DFT results

Crystal; Space group; Case; Theory; Result; lab value
MgHf2Au3; P4/mmm, tetragonal; at a pressure of 5 GPa; GGA-PBEsol; mean atomic volume 17.6 Å3/atom; -
AlSb; P42/mnm; -; r²SCAN; "lowest zone-centre optic mode frequency (negative when imaginary) 20.29 cm^-1; average κ_L at 300 K 20.04 W/(m K); 300 K lattice thermal conductivity (LTC) transverse to the c axis 17.32 W/(m K); c-axis component of the lattice thermal conductivity tensor at 300 K 25.48 W/(m K); direction-averaged lattice contribution to the thermal conductivity at 300 K with every element isotopically pure 20.45 W/(m K)"; "AlSb (F-43m): thermal conductivity = 0.6 W/(cm K) (298 K, lattice part), thermal conductivity = 57 W/(m K) (300 K, handbook value); AlSb (zincblende, F-43m): thermal conductivity = 0.56 W/(cm K) (300 K)"
Ti3Ir2PtAl3; P-62m, hexagonal; -; r²SCAN; mean atomic volume 15.3 Å3/atom; -
NiAu7; Fm-3m, cubic; -; OFR2; mean atomic volume 16.4 Å3/atom; -